Computed values

triclinic C2H6N10O2 in P-1, #2, at 4.5 GPa
functional: HSE06+D3
remark: doubtful: two programs disagree under rVV10
CBM effective mass: 2.44 m_0

tetragonal Ti2Fe2RhCuAl2 in P-4m2, #115
functional: PET-OMat-S (machine-learned potential)
bulk modulus K: 167 GPa

Be2SnPbBi4 in I-4
functional: PET-OMAD-S (machine-learned potential)
elastic stiffness c44: 24.26 GPa
Poisson's ratio (Voigt–Reuss–Hill average): 0.313
aggregate compressional wave velocity V_P: 2.879 km/s
polycrystalline shear wave velocity: 1.502 km/s
Debye temperature derived from elastic moduli: 159.7 K

ferroelectric LiTaO3 in R3c, -1% uniaxial strain along [1-100]
functional: HSE06
mean atomic volume: 10.4 A^3/atom
lab value: unstrained LiTaO3 (R3c): volume 10.56 Å³/atom (diffraction)